1. palladium monotelluride (PdTe) (space group Fm-3m, #225): rSCAN V/N 21.6 Å³ per atom; vs observed: PdTe (P63/mmc): volume 21.17 Å³/atom (diffraction)
2. Cd6Pb2SSe7 (space group Cm, #8): DFT (r2SCAN) V/N 24.5 Å³ per atom
3. B2GeMgO6 (space group R-3, #148), sheared by +3% between the [1-100] and [0001] axes: DFT-PBEsol calculated energy band gap 4.45 eV
4. Ag2Co2Sn3 (space group Amm2, #38): hybrid DFT (HSE06) net magnetization 0.48 Bohr magnetons per atom
5. cadmium sulfide (CdS) (space group P3m1, #156): DFT-PBEsol hole effective mass (harmonic mean over directions) 0.284 m₀; vs observed: CdS (wurtzite, P63mc): hole mass 0.8 m_e
6. Co5Cr2W (space group Cmmm, #65): DFT-PBEsol transverse wave speed cT in a polycrystalline solid 3.558 km s⁻¹, Debye temperature from elastic constants 532.5 K
7. CrF6MgRb (space group P312, #149): DFT-PBEsol minimum optical phonon frequency ω_min at the Γ point (imaginary modes negative) 78.98 cm-1
8. NbPt4Se8Te2 (space group P3m1), +2.4% biaxial strain in the (0001) plane, other dimensions held: r2SCAN+D3(BJ) electronic density of states near the Fermi level (within about 0.4 eV) 0.328 states/eV per atom, energy difference ΔE with respect to the unstrained lattice 15.42 meV atom⁻¹, average of the two in-plane principal stresses (tension taken as positive) 4.359 GPa